A nanosheet of MoReS4 (-3% biaxial strain in its plane) was studied in LDA, where its work function φ equals 4.7 eV.

Within PBEsol, Cd3S3SeZn in P3m1 is found to have a me* of 0.10 m_0.

Within PBE, Ba3O9Ti2Zr in Amm2 is found to have a theoretical electronic band gap of 2.3 eV.

Within MACE-MPA-0 (machine-learned potential), GaInO3 in Pnma is found to have a formation enthalpy of -1.8 eV per atom.

Ga3PtY in I-4m2 was studied in PBE, where its DOS within ~0.2 eV of EF equals 0.432 states/eV per atom.

Within r2SCAN, wurtzite boron nitride (+1.5% biaxial strain in the (0001) plane) (remark: without LO-TO splitting) is found to have a maximum zone-center phonon frequency (no LO-TO splitting) of 1124 1/cm. As measured, unstrained BN (hexagonal layered (h-BN), P63/mmc) has a highest zone-centre phonon of 1365 cm⁻¹ (powder, Raman spectroscopy).

rock-salt magnesium selenide in Fm-3m was studied in LDA, where its V/N equals 20 Å^3/atom.

Within HSE06, AlAsIn2N4 in I-4 is found to have a theoretical electronic band gap of 0.9 eV.

Fe3GaTi2 in P63/mmc (on the lattice of Zr2Fe3Ga) was studied in revTPSS (remark: doubtful), where its total magnetic moment per atom equals 0.6 Bohr magnetons per atom.

gallium nitride (GaN) in P63/mmc (at 1.5 GPa) was studied in rVV10, where its theoretical electronic band gap equals 1.1 eV. Experimentally, GaN (hexagonal) at ambient pressure has a band gap of 3.4 eV (298 K, direct, approximate).

Within PBE+D3(BJ), MoReS2Te2 in P-6m2 is found to have a formation enthalpy of -0.3 eV per atom.

Within PBE+SOC, C2HfTi in Pmmn is found to have a DOS within ~0.2 eV of EF of 0.144 states/eV per atom.

NbS8W3 in Pmm2 (+0.75% shear strain between [100] and [001]) was studied in PBE+D3(BJ), where its mean nearest-neighbor separation equals 2.411 angstrom, its shortest Nb–X distance (X in the first shell) equals 2.433 angstrom and its longest Nb bond length in the first coordination shell equals 2.451 angstrom.

Within PBEsol, GaAl2PAs2 in P3m1 (+1% uniaxial strain along [0001]) is found to have an average lateral strain of -0.197 %.

Within SCAN, bcc vanadium (at 10 GPa) is found to have a DOS within ~0.2 eV of EF of 1.603 states/eV per atom and a Fermi-surface average of vF of 4.325 10⁵ m/s.

A nanosheet of ClINi was studied in PBEsol (remark: doubtful), where its VBM depth below vacuum equals 6.0 eV.

calcium sulfate (CaSO4) in F-43m was studied in MACE-MPA-0+D3(BJ) (machine-learned potential), where its lowest ω_opt(Γ) (< 0 if imaginary) equals -66.11 1/cm.

Within r2SCAN, sodium bismuth titanate (NaBiTi2O6) in C2/m is found to have a theoretical density of 4.603 g/cc, a mean nearest-neighbor separation of 1.940 angstrom, a unit-cell edge length a of 10.79 angstrom, a b-axis length of 5.424 angstrom, a lattice constant c of 5.624 angstrom and an angle β between the conventional lattice vectors a and c of 111.8 deg. As measured, Na0.5Bi0.5TiO3 (alloy, rhombohedral perovskite, R3c) has a density of 6.01 g/cm³ (ceramic, X-ray density, powder XRD Rietveld).

Ge3Ir4Ni4Si5 in Pm was studied in PBEsol, where its theoretical density equals 10.43 g/cc, its mean nearest-neighbor separation equals 2.353 angstrom, its unit-cell edge length a equals 5.954 angstrom, its b-axis length equals 3.414 angstrom, its lattice constant c equals 10.67 angstrom and its angle β between the conventional lattice vectors a and c equals 90.08 deg.

ClITl2 in Amm2 was studied in PBEsol, where its V/N equals 34 Å^3/atom.

Within PBEsol, a nanosheet of Mo2SSe3 (+1% uniaxial strain in its plane, at right angles to a shortest lattice vector) (remark: doubtful) is found to have an E_vac − E_CBM of 3.8 eV.

A sheet of Zr3TiSe4Te4 was studied in PBE+SOC (remark: doubtful), where its work function φ equals 4.9 eV.

Within PBE, ScAgV2O6 in I-42m (remark: doubtful: it includes the strain energy of another functional's geometry) is found to have a formation enthalpy of -2.2 eV per atom.

CuAu-ordered AsGa2Sb in P-4m2 was studied in PBEsol, where its c44 equals 44.00 GPa, its Poisson's ratio (Voigt–Reuss–Hill average) equals 0.251, its Vickers hardness predicted by an empirical model equals 5.284 GPa, its longitudinal acoustic velocity (polycrystalline average) equals 4.393 km/s, its polycrystalline transverse sound velocity equals 2.533 km/s and its Debye temperature from elastic wave velocities equals 284.2 K.